| formula | symmetry | case | theory | remark | result | observed |
|---|---|---|---|---|---|---|
| PdCo2Zr2 | No. 71 | - | r²SCAN | - | DOS near EF (about ±0.4 eV) 0.863 states/eV per atom | - |
| BiSbNb2O8 | No. 8 | periodic 1/1 multilayer | r2SCAN+rVV10 | - | calculated band gap 2.25 eV | - |
| SnTi3 | No. 223 | - | HSE | - | cell volume per atom 17.7 A^3/atom | - |
| Co2Ag | I4/mmm | - | WC | - | cell volume per atom 12.7 A^3/atom | - |
| AlB2-type WB2 | P6/mmm | - | HSE | - | cell volume per atom 8.7 A^3/atom | volume 8.03 Å³/atom (diffraction) |
| Fe3MnHf4 | No. 123 | - | GGA-PBEsol | - | cell volume per atom 14.9 A^3/atom | - |
| Pd3Se | Cmcm | - | GGA-PBEsol | - | formation enthalpy -0.18 eV atom⁻¹ | - |
| Au5Ag5Pt2 | No. 47 | periodic 1/1 multilayer | r²SCAN | - | volumetric mass density 15.60 g/cm^3; average nearest-neighbor distance ⟨dNN⟩ 2.860 Å; a-axis lattice constant 4.068 Å; cell parameter along the b axis 4.113 Å; lattice parameter c 12.18 Å; average distance from Ag to its 12 nearest neighbors 2.891 Å | - |
| MoRuCo | P63/mmc | - | r²SCAN | doubtful: the average over energy may be far from the value at the Fermi level itself, and can even change the other way | DOS near EF (about ±0.4 eV) 0.697 states/eV per atom | - |
| BiCs2SbS4 | No. 160 | periodic 1/1 multilayer | GGA-PBEsol | - | cell volume per atom 29.0 A^3/atom | - |
| Fe2CoGe | F-43m | - | PBEsol+DMFT | - | largest long-lived d-shell local moment in the paramagnetic state 2.491 Bohr magnetons; largest equal-time local magnetic moment of any d shell 2.708 Bohr magnetons | - |
| Pd2NbTa | No. 49 | periodic 2/2 multilayer | r²SCAN | - | volumetric mass density 12.27 g/cm^3; average nearest-neighbor distance ⟨dNN⟩ 2.694 Å; a-axis lattice constant 6.036 Å; cell parameter along the b axis 9.356 Å; lattice parameter c 4.665 Å; average distance from Ta to its 14 nearest neighbors 2.976 Å | - |
| BiAlRbH | No. 160 | - | HSE | - | cell volume per atom 29.2 A^3/atom | - |
| Ni3RuFeCa | No. 191 | periodic 1/1 multilayer | SevenNet-0 (machine-learned potential) | - | formation enthalpy 0.04 eV atom⁻¹ | - |
| NiC | No. 63 | - | GGA-PBEsol | - | DOS near EF (about ±0.4 eV) 0.549 states/eV per atom | - |
| MoNbS4 | No. 160 | periodic 2/2 multilayer | DFT-LDA | - | DOS near EF (about ±0.4 eV) 0.371 states/eV per atom | - |